Simulation summary

GGA-PBEsol gives spinel CdIn2O4 (Fd-3m) (+0.75% biaxial strain in the (001) plane) a D_calc of 6.941 g/cm³, an avg. NN distance r_NN of 2.180 Å, a minimum distance from Cd to its nearest neighbors of 2.200 Å, a maximum first-shell Cd–neighbour separation r_max of 2.200 Å and a perpendicular strain ε_⊥ along the (001) normal of -1.014 %. Experiment gives unstrained CdIn2O4 (spinel, Fd-3m) a density of 6.92 g/cm³ (powder). r2SCAN meta-GGA gives wurtzite indium mononitride (P6_3mc, No. 186) a bulk elastic modulus of 136 GPa. In the lab, it shows a bulk modulus of 140 GPa (wurtzite, X-ray). r2SCAN meta-GGA predicts that magnesium titanium trioxide (MgTiO3) (R-3, No. 148) (keeping the MgSiO3 lattice) has a bulk elastic modulus of 337 GPa. As measured, MgTiO3 (R-3) has a bulk modulus of 161 GPa (single crystal, high-pressure single-crystal X-ray diffraction). PET-MAD-S 1.6+D3(BJ) (machine-learned potential) predicts that 3R-molybdenum(IV) sulfide (R3m, No. 160) (biaxially strained by -1% in the (0001) plane) has a strain energy of 3.486 meV per atom and an average in-plane stress (tensile positive) of -3.177 GPa. GGA-PBEsol predicts that ordered Ge0.2Si0.8C (P3m1, No. 156) has an E_form of -0.13 eV per atom. HSE06@PBE predicts that ordered W0.25Mo0.75S2 (Cm, No. 8) (uniaxial strain ε = +2% along [010]) has a theoretical lowest direct band-gap energy E_dir of 1.774 eV. RPBE gives carborundum (SiC) (P-6m2, No. 187) a mean atomic volume of 9.2 Å³/atom. When SiC (R3m) is measured, the volume is 10.33 Å³/atom (diffraction). r2SCAN meta-GGA predicts that Zr3N2 (R-3c) (-1.5% biaxial strain in the (10-10) plane, other dimensions held) has a DOS within ~0.2 eV of E_F of 0.384 states/eV per atom. GGA-PBE gives ordered Cd0.5Zn0.5Al2O4 (F-43m, No. 216) (remark: doubtful: it includes the strain energy of another functional's geometry) an E_form of -2.46 eV per atom. MACE-MPA-0 (machine-learned potential) gives the sodium lanthanum zirconium oxide NaLaZr2O6 (P4/mmm, No. 123) a mean atomic volume of 14.4 Å³/atom. PET-OMat-S (machine-learned potential) gives the niobium tungsten oxide Nb3WO8 (Cmmm, No. 65) (biaxially strained by -1% in the (010) plane) a strain energy of 3.647 meV per atom and an average in-plane stress (tensile positive) of -4.954 GPa. GGA-PBE gives the yttrium gallium nitride YGa3N4 (Cmmm, No. 65) (keeping the YSc3N4 lattice) an avg. NN distance r_NN of 2.255 Å and a mean distance between the gallium site and the 6 closest atoms of 2.284 Å.